DFT results

Crystal	Symmetry	System	Theory	Remark	Top optical phonon [cm-1]	measured
Ti2Ta2NiCo6	P3m1	-	MACE-MPA-0 (machine-learned potential)	without LO-TO splitting	257	-
C26H17F2NO4	P-1	at 6 gigapascals	HSE06+D3(BJ)	doubtful: the cell isn't fully relaxed; without LO-TO splitting	3353	-
carbon dioxide-III	Cmce	-	r²SCAN+D3(BJ)	without LO-TO splitting	2391	CO2 (alpha-CO2 (cubic), Pa-3): highest zone-centre phonon = 2344 cm⁻¹ (film, 65 K, infrared transmission spectroscopy)
ZnAl5Sr4	Amm2	-	SevenNet-0 (machine-learned potential)	doubtful: it relaxed to a cell whose proportions differ from the given one's by over 8%; without LO-TO splitting	298	-
urea (CH4N2O)	P-42_1m	at 6 gigapascals	CHGNet 0.3.0+D3(BJ) (machine-learned potential)	without LO-TO splitting	3443	CH4N2O (P-421m): highest zone-centre phonon = 3453 cm⁻¹ (film, FTIR transmission)
PbSrSi	Pnma	-	MACE-MPA-0 (machine-learned potential)	without LO-TO splitting	191	-
SnMgCs2Te4	I-42m	-	DFT-PBEsol	without LO-TO splitting	244	-
ZrTaCrC	P-6m2	-	PET-OMat-S (machine-learned potential)	without LO-TO splitting	569	-